{"compound": "Cs2F6InNa", "space_group": "Fm-3m, #225", "method": "HSE06@PBE", "calculated energy band gap [eV]": 7.8}
{"compound": "Hf3MoAl2N2", "space_group": "P3m1", "method": "r²SCAN", "DOS near EF (about ±0.2 eV) [states/eV per atom]": 0.321}
{"compound": "FeSi-type AlPt", "method": "PBEsol", "remark": "without LO-TO splitting", "ω_max(Γ) [cm^-1]": 346}
{"compound": "antifluorite magnesium stannide", "system": "at 1 GPa", "method": "PBEsol", "DOS near EF (about ±0.2 eV) [states/eV per atom]": 0.075, "polycrystalline shear modulus in the Voigt-Reuss-Hill approximation [GPa]": 29.85, "E_VRH [GPa]": 74.24, "C11 [GPa]": 82.18, "C12 [GPa]": 31.23, "C44 [GPa]": 33.19, "observed": "Mg2Sn (Fm-3m) at ambient pressure: shear modulus 34.2 GPa (single crystal, isotropic average of measured single-crystal elastic constants), C11 82.4 GPa, C12 20.8 GPa (300 K), C44 36.6 GPa (300 K)"}
{"compound": "CsCl-type ruthenium aluminide", "method": "r²SCAN", "DOS near EF (about ±0.2 eV) [states/eV per atom]": 0.758, "average vF [10⁵ m/s]": 5.803, "polarization-averaged intraband plasma energy [eV]": 8.034, "directionally averaged resistivity–mean free path product [10⁻¹⁶ Ω m²]": 5.543}
{"compound": "N3NbTa2", "space_group": "R32, #155", "system": "+2.4% biaxial strain in the (0001) plane", "method": "MACE-MPA-0 (machine-learned potential)", "energy difference ΔE with respect to the unstrained lattice [meV per atom]": 31.06, "mean in-plane stress σ∥ (positive = tensile) [GPa]": 18.53}
{"compound": "CdSSeSn", "space_group": "R3m, #160", "method": "PBEsol", "volume per atom [Å3/atom]": 23}
{"compound": "zinc silicon nitride", "space_group": "R-3m, #166", "system": "+1.6% biaxial strain in the (0001) plane, other dimensions held", "method": "LDA", "hole eff. mass (directional harmonic avg.) [m0]": 0.671}
{"compound": "BInN2", "space_group": "P-4m2, #115", "system": "-0.5% biaxial strain in the (001) plane", "method": "PBEsol", "(001) out-of-plane strain [%]": 0.358}
{"compound": "Al2BP3", "space_group": "I-4m2, #119", "system": "+1% uniaxial strain along [100]", "method": "PET-OMat-S (machine-learned potential)", "volume per atom [Å3/atom]": 18}
{"compound": "rock salt titanium mononitride", "system": "-3.6% uniaxial strain along [110]", "method": "SevenNet-0 (machine-learned potential)", "lowest zone-center optical phonon frequency (negative if imaginary) [cm^-1]": 487.5}
{"compound": "graphite (carbon)", "space_group": "P63/mmc, #194", "system": "at 8 GPa", "method": "LDA (VWN)", "calculated energy band gap [eV]": 0.0, "observed": "C (graphite, P63/mmc) at ambient pressure: band gap 0.0 eV (0 K)"}
{"compound": "face-centered cubic iridium", "method": "r²SCAN", "DOS near EF (about ±0.4 eV) [states/eV per atom]": 0.920}
{"compound": "BaNi2P2", "space_group": "I4/mmm", "method": "PBEsol", "basal-plane ρe-ph at 300 K [μΩ cm]": 24.77, "phonon-limited electrical resistivity ρc at 300 K [μΩ cm]": 49.28, "electron-phonon interaction constant lambda": 0.610, "electron mean free path λ (300 K) [nm]": 3.703}
{"compound": "N3Ta2V", "space_group": "P-6, #174", "method": "MACE-MPA-0 (machine-learned potential)", "C44 [GPa]": 76.63, "νH": 0.372, "polycrystalline P-wave velocity [km s⁻¹]": 5.282, "aggregate shear-wave velocity VS [km s⁻¹]": 2.385, "Debye temperature from elastic wave velocities [K]": 365.8}
{"compound": "N3Ta2W", "space_group": "P-62m, #189", "method": "PBEsol", "product of resistivity and electron mean free path in the ab plane [10⁻¹⁶ Ω m²]": 14.90, "c-axis resistivity scaling figure of merit (ρ0λ) [10⁻¹⁶ Ω m²]": 8.362, "νH": 0.314, "polycrystalline P-wave velocity [km s⁻¹]": 5.997, "aggregate shear-wave velocity VS [km s⁻¹]": 3.122, "Debye temperature from elastic wave velocities [K]": 466.8}